ZrPCl [P3m1], -1.2% biaxial strain in the (0001) plane by GW (G₀W₀@PBE) → calculated band gap 2.21 eV
ZrMo₃Te₈ [Pm], 2 GPa by DFT-LDA → calculated band gap 0.00 eV
digallium trisulfide [R-3c], +1.2% equibiaxial strain in (0001) by DFT (PBE) → calculated band gap 0.18 eV [lab value: unstrained Ga2S3 (Cc): band gap 2.8 eV]
Nb₂P₅ [Pnma], +1% equibiaxial strain in (001) by DFT (PBE) → calculated band gap 0.00 eV [lab value: unstrained Nb2P5 (Pnma): band gap 0 eV (a metal, no gap)]
M'-yttrium orthotantalate by HSE06@PBE → calculated band gap 5.96 eV [lab value: optical gap 5.1 eV (at an unstated temperature, from absorption and luminescence, on a powder)]
InGaO₃ [Pnma] by HSE06 hybrid DFT → calculated band gap 3.03 eV [lab value: InGaO3 (β-Ga2O3 type, C2/m): band gap 3.3 eV (approximate)]
Pb₂BiVO₆ [P4/mmm], 12 GPa by HSE06 hybrid DFT (remark: not the ground state) → calculated band gap 0.00 eV
ordered Sn₀.₂Si₀.₈C [I-4m2], shear strain of +3.38% between the [110] and [001] directions by GFN1-xTB (tight binding) → calculated band gap 1.72 eV
SnGeO4 [P2/c], -1.2% biaxial strain in the (100) plane by r2SCAN meta-GGA → calculated band gap 2.57 eV
ordered Sn₀.₅Si₀.₅O₂ [Cmmm] by GW (G₀W₀@LDA) → calculated band gap 4.33 eV
Al₂NAs [P3m1], keeping the Ga₂NAs lattice by vdW-DF → calculated band gap 0.00 eV
zirconium oxide sulfide [I-4m2] by RPBE → calculated band gap 0.41 eV